TiSe5 in Cmcm by r2SCAN+rVV10 => E_f -0.6 eV/atom
orthorhombic Ti2Sn3O10 in Cmm2 by r²SCAN => E_f -2.4 eV/atom
tetragonal Zr4NiP in P4/mcc by r²SCAN => E_f -0.7 eV/atom
CoZn13 in C2/m by r²SCAN => E_f 0.0 eV/atom
orthorhombic LaO(O2) in Cmcm by r2SCAN+rVV10 => E_f -2.4 eV/atom
triclinic Bi15InO24 in P1 by r2SCANh => E_f -1.2 eV/atom
monoclinic La4Sc4BO11 in C2/m by r²SCAN => E_f -3.3 eV/atom
Ag2CuFeO4 in P2/m by r2SCAN+U => E_f -0.8 eV/atom
trigonal Mg3In2S6 in P-3m1 by r²SCAN => E_f -1.2 eV/atom
cubic TiWRe2 in Fm-3m by LDA => E_f -0.3 eV/atom
monoclinic Zn2InPN4 in Pc by HSE06 => E_f -0.3 eV/atom
monoclinic Mo32C15F in P2, ISPIN = 1 by r²SCAN => E_f -0.1 eV/atom
tetragonal SrBiSe2F in P4/nmm by HSE06+D3 => E_f -1.9 eV/atom
Rh3Pb2Sb in Cmcm by r²SCAN => E_f -0.3 eV/atom
hexagonal Ba3MoN3 in P63/m by r²SCAN => E_f -0.9 eV/atom
cubic HfAl in Fm-3m by r²SCAN => E_f 0.2 eV/atom; vs experimental value: HfAl (Cmcm): formation enthalpy = -79.79 kJ/mol, or -0.4135 eV/atom (direct synthesis calorimetry)